Computed values

rhombohedral La2SeS (space group R-3m) | r2SCAN+rVV10 | bulk elastic modulus 80 GPa
monoclinic Na3Ca2NpS6 (space group C2/m) | r2SCAN shifted to the HSE06 gap | refractive index in the long-wavelength limit 2.24 | electronic contribution to the dielectric constant 5.03 | n(589 nm) 2.48 | birefringence in the long-wavelength limit 0.088 | Δn at 589 nm 0.169 | direct absorption onset at α = 1 μm⁻¹ 2.01 eV
hexagonal LaMg3Ag2 (space group P6/mmm) | r²SCAN | real part of the dielectric function at 633 nm -14 | optical dielectric constant (imaginary part, 633 nm) 13
Na3SiO3(OH)·H2O (space group P21/c) | r²SCAN | hole eff. mass (5° from ab-plane normal) 21 m0 | effective hole mass parallel to b 22 m0
Rh5GaAl2 (space group Pbam) | r²SCAN | formation energy per atom -0.74 eV per atom
monoclinic NaBa4F10 (space group C2/m) | HSE06 | size of the largest magnetic moment inside any fluorine atomic sphere 0.48 Bohr magnetons
C7H18N2 (space group Cmc21) | r2SCAN+rVV10 shifted to the HSE06 gap | refractive index in the long-wavelength limit 1.60 | electronic contribution to the dielectric constant 2.54 | n(589 nm) 1.61 | birefringence in the long-wavelength limit 0.012 | Δn at 589 nm 0.013 | reciprocal dispersive power 65
trigonal Li2PdI6 (space group P-31m) | r2SCAN+rVV10 | ΔE(VB1–VB2) 0.00 eV
Cs6AlSb3 (space group P21/m) | r2SCAN+rVV10 | 11 component of the elastic stiffness tensor in Voigt notation 26.6 GPa | 12 component of the elastic stiffness tensor in Voigt notation 7.8 GPa | 13 component of the elastic stiffness tensor in Voigt notation 8.4 GPa | 22 component of the elastic stiffness tensor in Voigt notation 30.7 GPa | 23 component of the elastic stiffness tensor in Voigt notation 10.7 GPa | 33 component of the elastic stiffness tensor in Voigt notation 26.9 GPa
monoclinic Y6PSe3S2 (space group C2/m) | r²SCAN | ρ × λ (worst axis) 33.1 ×10⁻¹⁶ Ω m²
cubic IrGaGe (space group F-43m) | r²SCAN | DOS(EF) (with SOC) 0.55 per eV per atom
monoclinic Ba2UNbO6 (space group C2/m) | r2SCAN+U | saturation magnetisation μ_0M_s 0.22 T | spin polarisation at the Fermi level 100 %
trigonal RbTlNpBr6 (space group P-31c) | HSE06 | calculated bandgap energy 2.57 eV
trigonal Sr6Pt2Au (space group P-31m) | r²SCAN | V/N 38.9 Å³ per atom
trigonal W3Te2Se2S2 (space group P3m1) | r2SCAN+rVV10 | W–S nearest-neighbor distance 2.44 Å | W–Se nearest-neighbor distance 2.54 Å | W–Te nearest-neighbor distance 2.69 Å
tetragonal La2Pd4Zn3Al (space group P-4m2) | r²SCAN | ρ × λ (worst axis) 28.2 ×10⁻¹⁶ Ω m²
YRhAl (space group P-62m) | r²SCAN | interband imaginary permittivity ε″ at 3 eV 14 | interband imaginary permittivity ε″ at 5 eV 7.6
tetragonal MgGaCrO4 (space group P4122) | r2SCAN+U | 11 component of the elastic stiffness tensor in Voigt notation 345 GPa | 12 component of the elastic stiffness tensor in Voigt notation 108 GPa | 13 component of the elastic stiffness tensor in Voigt notation 146 GPa | 33 component of the elastic stiffness tensor in Voigt notation 301 GPa | 44 component of the elastic stiffness tensor in Voigt notation 115 GPa | 66 component of the elastic stiffness tensor in Voigt notation 80.7 GPa
GdYO2 (space group P63/mmc) | r²SCAN | formation energy per atom -3.10 eV per atom
low-temperature phase MnBi | r²SCAN (remark: metallic, and in good metals electrons carry most of the heat) | κe at 300 K (Wiedemann–Franz, PBEsol) 49 W/(m K) | bulk/shear modulus ratio 1.89 | speed of longitudinal sound waves 3.05 km s⁻¹ | shear-wave speed cs 1.70 km s⁻¹ | mean acoustic wave velocity 1.89 km s⁻¹ | Debye temperature θD 195 K | theoretical minimum κL 0.43 W/(m K); vs lab value: Debye temperature = 160 K (calorimetric, linear fit of cP/T against T^2 just above 2.5 K)
triclinic CsCdCo2Cl8 (space group P-1) | r2SCAN+U+rVV10 | formation energy per atom -1.21 eV per atom
triclinic K2InVBr6 (space group P-1) | r2SCAN+U+rVV10 | splitting between the top valence band and the next same-spin band 0.17 eV
SrAg2Se2 (space group I4/mmm) | r²SCAN | bulk elastic modulus 57 GPa
Sc6SiSe3S2 (space group C2/m) | r²SCAN (remark: metallic, and in good metals electrons carry most of the heat) | bulk/shear modulus ratio 1.55 | speed of longitudinal sound waves 6.27 km s⁻¹ | shear-wave speed cs 3.69 km s⁻¹ | mean acoustic wave velocity 4.09 km s⁻¹ | Debye temperature θD 452 K | theoretical minimum κL 1.0 W/(m K)